First-principles data

According to r²SCAN, Ti4MoCo [Amm2] has a shear modulus of 64 GPa and a Young's modulus of 167 GPa.
At the r²SCAN level, YZr3N4 [R-3m] shows a shear modulus of 153 GPa and a Young's modulus of 379 GPa.
According to r²SCAN, CaZnPb [P63/mmc] has a bulk modulus of 41 GPa.
At the G0W0 from r2SCAN, before the exciton level, MgGaF5 [C2221] shows a computed band gap by G0W0, before the exciton of 11.05 eV.
According to r²SCAN, the (30-1) surface of Ga2Ti7O6 [C2/m] has a surface energy of 1.31 J/m².
At the r²SCAN level, the RbLiCd3S4 (20-1) surface [Cm] shows a surface energy of 0.34 J/m².
According to r2SCAN+U, BaNi2F6 [P-31m] has a shear modulus of 24 GPa and a Young's modulus of 64 GPa.
According to PBEsol, the CaNbO3 (121) surface [Pnma] has a surface energy of 1.40 J/m².
At the r2SCAN linear response level, LaIr2O6 [P-31m] shows a Curie-Weiss temperature by linear response of 724 K, a magnon speed by linear response of 15.8 km/s and a mean-field Néel temperature by linear response of 775 K.
At the r²SCAN level, Mn3CoP4 [Pm] shows a shear modulus of 119 GPa and a Young's modulus of 270 GPa.
At the r²SCAN level, BiNiO3 [P21/c] (remark: the magnetic order is undecided) shows a largest atomic moment of 1.39 μB, a magnetisation of 0.21 T, a size of the spin polarisation at Fermi level of 22 % and a lead of parallel spins over the best other order of 2 meV per magnetic atom. Experiment gives BiNiO3 (P-1) an ordered moment of 1.76 μB (for Ni, 5 K, neutron powder diffraction).
At the r²SCAN level, Nb2S [P4/nmm] shows a formation energy of -0.77 eV per atom.
According to r²SCAN, the (011) face of kotoite (Mg3(BO3)2) has an ionization potential of 6.63 eV.
According to PBEsol, DyAgSn [P63mc] has a density of 9.45 g/cm³ and a states at Fermi level of 0.15 per eV per atom.
According to a learned potential, at 300 K with vibrations, on a structure that the potential relaxed and DFT didn't, tetragonal TlInSe2 [I4/mcm] has a volume at 300 K with vibrations by a learned potential of 27.64 Å³ per atom. Experiment gives it a volume of 27.77 Å³/atom (diffraction).
At the r²SCAN level, the CaPtGe2 (001) surface [Immm] shows a surface energy of 0.92 J/m².
According to HSE06+D3, AgCuS [Pnma] has a computed least direct gap of 1.48 eV, a computed band gap with spin-orbit coupling of 1.45 eV, a density of 6.78 g/cm³ and an energy above competing phases of 3 meV/atom. In the lab, AgCuS (room-temperature orthorhombic (beta), Cmc21) shows a band gap of 1.25 eV (powder, 300 K, diffuse reflectance) and a band gap of 0.9 eV (optical diffuse reflectance). In the lab, AgCuS (stromeyerite, Cmcm) shows a density of 6.26 g/cm³ (from X-ray cell).
According to r2SCAN+rVV10, Ba2SiSe3S [P21/m] has a volume of 29.3 Å³ per atom.
According to r²SCAN, YZr5N6 [C2/m] has a volume of 12.4 Å³ per atom.
According to r2SCAN+rVV10, CrWTe4 [P-6m2] has a volume of 26.4 Å³ per atom.
At the HSE06 level, cubic perovskite KMgH3 shows a computed band gap of 3.58 eV.
According to r²SCAN, V5Mn4Os [P4/mmm] has a shear modulus of 92 GPa and a Young's modulus of 216 GPa.
At the r²SCAN level, Cd2Ge2AsP3 [C2] shows a computed band gap of 0.95 eV.
At the r2SCAN+rVV10 level, CdAsP [Pna21] shows a bulk modulus of 58 GPa.